DFT results

Formula, Space group, System, experiment, Method, Calculated band gap [eV]
B3Ba6S12Sb, P21/c, structure from r2SCAN with the rVV10 vdW correction, -, HSE06 with spin-orbit coupling, 3.35
cochromite (CoCr2O4), -, -, "band gap 2.5 eV (single crystal, 10 K, optical conductivity onset from reflectivity)", B3LYP, 3.99
Na2CdSnS4, C2, on the r2SCAN+rVV10 structure, -, G₀W₀@r2SCAN, 3.60
B9BaLiO15, R-3c, -, -, vdW-DF-cx, 5.79
cubic CoSe2, Pa-3, -, "band gap 0 eV (a metal, no gap)", HSEsol, 0.00
LiCu3TiS4, P-43m, -, "band gap 2.23 eV (powder, diffuse reflectance)", AM05, 1.57
CrP4, C2/c, -, -, SCAN, 0.00
Rb2TeI6, Fm-3m, on the r2SCAN+rVV10 structure, "Rb2TeI6 (P4/mnc): optical gap 1.46 eV (300 K, diffuse reflectance)", mTASK, 1.92